Calculated properties

| formula | symmetry | system | expt. | method | remark | result |
|---|---|---|---|---|---|---|
| Bi2O2Se | I4/mmm | under biaxial strain of +3% in the (110) plane | - | HSE06 | - | calculated smallest direct gap 1.834 eV; energy relative to the unstrained cell 15.98 meV/atom; mean in-plane stress, positive in tension 4.548 GPa |
| InCu3O2 | R-3m | pressure: 15 GPa | - | PBEsol | - | density of states within about 0.2 eV of the Fermi level 0.162 states/eV per atom; Drude plasma energy (mean over directions) 2.938 eV; Drude plasma energy (in the basal plane) 3.269 eV; Drude plasma energy (along c) 2.126 eV; resistivity times mean free path, ρλ (mean over directions) 33.42 10⁻¹⁶ Ω m²; resistivity times mean free path, ρλ (in the basal plane) 27.89 10⁻¹⁶ Ω m² |
| Ba4LiZn | P4/mmm | - | - | PBEsol | without LO-TO splitting | top optical phonon 240 cm⁻¹ |
| SrLaAuSTe2 | Cmcm | - | - | HSE06 | - | calculated band gap 1.5 eV |
| LuAlBr4Cl2 | C2 | - | - | optB88-vdW | - | mean electron mass 0.63 electron masses |
| Ge2Si | P3m1 | under biaxial strain of -1.5% in the (0001) plane | - | Tersoff (force field) | - | volume 21 Å³ per atom |
| Ca2Cu2SbAs | P-6m2 | - | - | r2SCAN | - | lowest optical phonon at the zone centre (negative if imaginary) 64.69 cm⁻¹ |
| WZr2TiN4 | Pmm2 | - | - | r2SCAN | - | energy of formation -1.4 eV per atom |
| cristobalite-type AlPO4 | I-4 | +1.5% strain applied along the [100] axis | - | HSE06 | - | calculated smallest direct gap 7.456 eV; energy relative to the unstrained cell 0.336 meV/atom; uniaxial stress, positive in tension 0.867 GPa |
| PdNiO2 | R-3m | - | - | PET-OMat-S (machine-learned potential) | - | volume 11 Å³ per atom |
| Sr3STe2 | P-3m1 | - | - | PET-OMat-S (machine-learned potential) | - | shear modulus (Hill average) 22.84 GPa; Young's modulus (Hill average) 56.65 GPa; elastic constant C11 63.21 GPa; elastic constant C12 20.32 GPa; elastic constant C13 24.72 GPa; elastic constant C33 61.11 GPa |
| TaIn3 | I4/mmm | - | - | optB88-vdW | without LO-TO splitting | top optical phonon 157 cm⁻¹ |
| CsCu4P3 | R-3m | - | - | PBEsol | - | energy of formation -0.1 eV per atom |
| Tl4SiGe3P4 | Cm | - | - | optB86b-vdW | doubtful: it includes the strain energy of another functional's geometry | energy of formation 0.2 eV per atom |
| chalcopyrite MgSiN2 | I-42d | +1% biaxial strain in the (001) plane | - | PET-OMAD-S (machine-learned potential) | - | volume 11 Å³ per atom |
| TiWRu6 | P4/mmm | - | - | PBEsol | - | bulk modulus 303 GPa |
| InGa2Se2 | Cm | on the lattice of InGa2Te2 | - | r2SCAN | - | calculated band gap 0.0 eV |
| Ti3CuZn2 | P4/mmm | - | - | MACE-MPA-0 (machine-learned potential) | - | shear modulus (Hill average) 42.50 GPa; Young's modulus (Hill average) 113.6 GPa; elastic constant C11 148.2 GPa; elastic constant C12 93.47 GPa; elastic constant C13 106.8 GPa; elastic constant C33 134.8 GPa |
| Ti2NbIr | P4_2/mmc | - | - | SevenNet-l3i5 (machine-learned potential) | - | elastic constant C44 34.80 GPa; Poisson's ratio (Hill average) 0.415; longitudinal speed of sound in a polycrystal 4.949 km/s; transverse speed of sound in a polycrystal 1.890 km/s; elastic Debye temperature 251.3 K |
| MoWPt8 | P4/m | - | - | HSE06 | - | density of states within about 0.4 eV of the Fermi level 0.630 states/eV per atom; shear modulus (Hill average) 116.4 GPa; Young's modulus (Hill average) 309.1 GPa; highest zone-centre vibration of the computed cell 191.2 cm⁻¹; energy of mixing from MoPt4 and WPt4 in the I4/m structure 0.162 meV/atom; Poisson's ratio (Hill average) 0.328 |
| InSn | C2/m | - | - | SevenNet-l3i5 (machine-learned potential) | - | volume 28 Å³ per atom |
| Au4ZrS4 | I-42m | - | - | HSE06 | - | volume 23 Å³ per atom |
| Mn3CoRu5Bi3 | Imm2 | - | - | PBEsol | - | energy of formation 0.3 eV per atom |
| Cu3Au-type Ni3Sn | - | - | volume = 13.03 Å³/atom (diffraction) | LDA | - | volume 12 Å³ per atom |
| Hf2Co | P-3m1 | - | - | HSE06 | doubtful | lowest optical phonon at the zone centre (negative if imaginary) -186.3 cm⁻¹ |
| SrGeNb2O8 | C2/m | - | - | HSE06 | - | shortest distance from Ge to its first shell of neighbours 1.848 Å; longest distance from Ge to its first shell of neighbours 1.904 Å |
| Y3Rh2Ag | P4/mmm | under biaxial strain of +1.5% in the (001) plane | - | HSE06 | without LO-TO splitting | top optical phonon 190 cm⁻¹ |
| ZnPbP2 | I-42d | - | - | PBE0 | - | calculated band gap 1.2 eV |
| Rh3AuZn2 | P4/mmm | - | - | SOGGA | - | volume 14 Å³ per atom |
| Sc3Y2N5 | I4/mmm | - | - | HSE06 | doubtful: it includes the strain energy of another functional's geometry | energy of formation -2.0 eV per atom |
| Hf2Pt3Al | R-3m | - | - | PBEsol | - | volume 17 Å³ per atom |
| zinc-blende BAs | - | +2% strain applied along the [001] axis | unstrained BAs (F-43m): density = 5.22 g/cm³ | r2SCAN | - | density 5.127 g/cm³; mean distance to the nearest neighbour 2.082 Å; shortest distance from B to its first shell of neighbours 2.082 Å; longest distance from B to its first shell of neighbours 2.082 Å; mean transverse strain -0.351 % |